DFT results

crystal; space group; system; experiment; theory; calculated smallest direct gap [eV]
beta-Ga2O3; C2/m; (100) surface, 17.9 Å film; bulk Ga2O3 (β, monoclinic, C2/m): smallest direct gap 4.76 eV; HSE06@PBE; 3.946
ordered Ga0.5Al0.5As (11-20); #156; 10.1 Å film; -; GGA-PBE; 1.450
LaSeBr; Pnma; (010) surface, 9.0 Å film; -; HSE06@PBE; 3.401
Mg3ZnO4; R-3m; -; -; GGA-PBEsol; 3.313
Ga2NAs (11-20); #160; 3.6 Å film; -; GGA-PBE; 2.239
WMoO6; Pmn21; sheet, 2 layers; -; GGA-PBE; 2.073
beta-Ge3N4; -; -; -; HSE; 3.228
ordered SbCl1.5I1.5; #157; 2D form, 2 layers; -; PBE0@PBE; 3.314
BaCd2P2; P-3m1; (10-11) surface, 10.3 Å film; bulk BaCd2P2 (P-3m1): band gap 1.51 eV (extrapolated with Varshni's formula, for 0 K, by photoluminescence); PBE0@PBE; 2.219
ordered Sc0.5Al0.5N (010); #12; 7.6 Å film; -; HSE; 1.923
Al3InN4; Cm; (010) surface, 8.0 Å film; -; HSE; 2.728
rock salt CsCl (110); #225; 7.3 Å film; bulk CsCl (Pm-3m): band gap 8.1 eV; MS2; 4.547